Simulation summary

With DFT (PBEsol), we obtain for ScAl2GaO6 in No. 146 an electron effective mass of 0.46 m_e. With DFT (PBEsol), we obtain for the (110) surface of Ta5As4 in I4/m (20.8 Å film) a work function of 4.07 eV. With DFT-LDA, we obtain for NiAl3 in No. 65 a density of states within about 0.4 eV of the Fermi level of 0.416 states/eV per atom. Calculations on As2Si3O9 in No. 176 with PET-OMAD-S+D3(BJ) (machine-learned potential) yield a volume of 12.8 Å³/atom. Calculations on a film, in (010) orientation, of GaAl2P3 (roughly 12 Å in thickness, a {110} face of the cubic parent, outermost phosphorus substituted with nitrogen) with DFT (PBEsol) yield an ionization potential of 4.78 eV. Calculations on the (10-10) surface plane of CdZn2Se3 in No. 186 (3.5-Å-thick slab) with HSE06@PBE yield a calculated smallest direct gap of 2.854 eV. Calculations on a neutral vacant Fe site (next to 8 Fe) in Fe7Co in No. 229 (32-atom supercell) with DFT (PBEsol) yield a mean outward shift of the defect site's first shell of neighbours of -0.069 Å and a largest shift of a host atom of 0.069 Å. Calculations on the (10-10) surface of TaNb2C3 in P-3m1 (8.2 Å film) with DFT (PBEsol) yield a surface energy of 3.49 J/m2. With HSE06@PBE, we obtain for the (110) surface plane of zinc-blende CdTe in No. 216 (11.5-Å-thick slab) an electron affinity of 3.63 eV. Experiment gives CdTe (zinc blende, F-43m) an electron affinity of 4.28 eV (300 K). With DFT (PBE), we obtain for TiVSi4 in F222 a volume of 13.4 Å³/atom. With revPBE, we obtain for the (010) surface plane of PtPdGeSi in No. 26 (6.1-Å-thick slab) a work function of 4.00 eV. Calculations on the (111) surface plane of vacancy-ordered double perovskite Rb2TiCl6 (17.7-Å-thick slab) with SCAN yield an electron affinity of 4.55 eV. With HSE06 hybrid DFT, we obtain for the (11-20) surface plane of ordered CdSe0.5Te0.5 in No. 156 (4.5-Å-thick slab) a calculated band gap of 2.95 eV. With DFT (PBEsol), we obtain for the (001) surface of tetragonal WSi2 in I4/mmm (15.7 Å film) a mean distance to the nearest neighbour of 2.569 Å, a distance between the film's outermost nuclei of 14.20 Å and a shortest distance between two atoms of 2.532 Å. Calculations on a neutral Se vacancy (site 1 of 6) in Hf3ZrSe6Te2 in Pm (24-atom cell, from the pure elements) with MACE-MPA-0+D3(BJ) (machine-learned potential) yield a formation energy of 3.44 eV. With rev-vdW-DF2, we obtain for a neutral vacant C site (site 1 of 2) in Pb4C3Ge in No. 115 (32-atom supercell) a density of states within about 0.4 eV of the Fermi level of 0.250 states/eV per atom. With PBE0, we obtain for a neutral Mo-on-W antisite in WMoSe4 in P-6m2 (24-atom cell) a calculated widest gap near the Fermi level of 2.000 eV and a calculated gap between filled and empty levels of 2.000 eV. Experiment gives Mo0.5W0.5Se2 (monolayer, P63/mmc) an optical gap of 1.57 eV (monolayer, 300 K, photoluminescence). With DFT-LDA, we obtain for In2Ga2AlP5 in No. 160 (remark: doubtful: it includes the strain energy of another functional's geometry) a formation energy of -0.35 eV/atom. Calculations on a sheet of HfSTe in P3m1 (1 layer) with optB86b-vdW yield a work function of 4.76 eV. Calculations on Na2Au3 in No. 71 with PET-MAD-S 1.6 (machine-learned potential) yield a formation energy of -0.34 eV/atom. Calculations on an isolated sheet of SiS2 in No. 14 (3 monolayers) with DFT-LDA yield an electron affinity of 3.69 eV. Calculations on the (110) surface plane of CuScSe2 in No. 122 (8.0-Å-thick slab) with r2SCAN meta-GGA yield an electron affinity of 5.01 eV. With PET-OMat-S (machine-learned potential), we obtain for NbTa3Se8 in C2/m a bulk modulus of 65 GPa. With PBE+D3(BJ), we obtain for Sb4SeS3I4 in Pm a hole mass (harmonic mean over directions) of 1.121 m_e and an energy of mixing from SbSeI and SbSI in the Pnma structure of 1.884 meV/atom.